First-principles data

At the hybrid DFT (HSE06) level, Bi2TeSe2 (space group P3m1, #156) shows a calculated band gap of 1.0 eV. Experimentally, Bi2TeSe2 (alloy, R-3m) has a band gap of 0.25 eV (ARPES at 10-80 K).

At the hybrid DFT (HSE06) level, LiInSi2Se6 (space group I-42d, #122) shows a calculated band gap of 2.5 eV.

At the DFT (r2SCAN) level, CeRhSi (space group Pnma, #62) shows a calculated band gap of 0.1 eV.

According to an optimally tuned hybrid, KSi2N3 (space group C2/c, #15) has a calculated band gap of 6.1 eV.